Simulation summary

MgTa2O6 [Imm2]; r²SCAN+D3(BJ); calculated VBM–CBM gap 3.5 eV; vs measured: MgTa2O6 (P42/mnm): band gap = 4.28 eV (absorption edge in optical transmission)
Ti2GeC MAX phase; HSE06; calculated VBM–CBM gap 0.0 eV; vs measured: band gap = 0 eV (a metal, no gap)
ordered In0.2Al0.8As0.2Sb0.8 [R3m], +1.5% uniaxial strain along [11-20], other dimensions held; HSE06; calculated VBM–CBM gap 0.5 eV
YHOSe [P2_1/m], -3% biaxial strain in the (001) plane; r2SCAN; calculated VBM–CBM gap 2.3 eV
Sn2TiS6 [C2/m]; LDA; calculated VBM–CBM gap 0.0 eV
cubic ZrO2 [Fm-3m]; mBEEF; calculated VBM–CBM gap 4.0 eV; vs measured: band gap = 5.8 eV (cubic fluorite, indirect)
RhAl5 [P-62m]; HISS; calculated VBM–CBM gap 0.0 eV
MgGeS2 [P6_3mc]; MVS; calculated VBM–CBM gap 1.7 eV
zinc-blende GaN, -3% biaxial strain in the (110) plane, other dimensions held; r²SCAN+D3(BJ); calculated VBM–CBM gap 2.5 eV; vs measured: unstrained GaN (zincblende, F-43m): band gap = 3.23 eV (298 K)
NbV2Zn3 [C2/m], on the lattice of NbV2Al3; HSE06; calculated VBM–CBM gap 0.0 eV
V6Mo3ZnSn2 [Immm], on the lattice of V6Mo3Al2Zn; PBEsol; calculated VBM–CBM gap 0.0 eV
tetragonal GeP [I4mm]; HISS; calculated VBM–CBM gap 0.0 eV; vs measured: GeP (C2/m): band gap = 0.9 eV